At the r2SCAN0 level, NiAs-type MgTe (pressurized to 3 GPa) shows a computed band gap of 2.6 eV. In the lab, MgTe (F-43m) at ambient pressure shows a band gap of 3.6 eV.